PBEsol run on GaAl3N4 [Cc] finished: volume = 10.7 Å³/atom
rev-vdW-DF2 run on GeBiSbS4 [R3m] finished: volume = 23.9 Å³/atom
PET-OMat-S (machine-learned potential) run on Y4Sb2Te3 [P-43m], P = 8 GPa finished: volume = 33.7 Å³/atom
PBE run on Mg2TiGeO6 [R3], -0.8% biaxial strain in the (10-10) plane finished: volume = 10.2 Å³/atom
PBE run on Mn6Zn2BN [P4/mmm] finished: volume = 11.7 Å³/atom
PBEsol run on rock-salt SrTe [Fm-3m], +1.5% biaxial strain in the (001) plane finished: volume = 37.1 Å³/atom
SevenNet-0 (machine-learned potential) run on TiHf2NbO8 [Pmmm], -1.2% biaxial strain in the (100) plane finished: volume = 12.0 Å³/atom
CHGNet 0.3.0 (machine-learned potential) run on TaVO5 [Cmmm], P = 6 GPa finished: volume = 16.7 Å³/atom [expt.: TaVO5 (Pnma) at ambient pressure: volume 16.19 Å³/atom (diffraction)]
PET-OMat-S (machine-learned potential) run on beta-elemental tin finished: volume = 28.5 Å³/atom [expt.: volume 27.05 Å³/atom (diffraction)]
LDA run on W2CrN3 [P-6m2], P = 4 GPa finished: volume = 9.2 Å³/atom
LDA run on Zr3C2 [P63/mmc] finished: volume = 15.1 Å³/atom
PBEsol run on Cu2ZnSnS4 (copper zinc tin sulphide) [Pmn21] finished: volume = 19.4 Å³/atom [expt.: Cu2ZnSnS4 (I-4): volume 20.02 Å³/atom (293 K, diffraction)]
PET-MAD-S 1.6 (machine-learned potential) run on TiNbN2 [P4/mmm], +1% uniaxial strain parallel to [110] finished: volume = 10.3 Å³/atom
PET-OMAD-S (machine-learned potential) run on HfTi3Si3Ge [Pm], +1.2% biaxial strain in the (010) plane finished: volume = 15.6 Å³/atom
PBEsol run on NiAuSn8 [C222] finished: volume = 23.5 Å³/atom
PBEsol run on DyLaNi2C4 [Amm2] finished: volume = 12.6 Å³/atom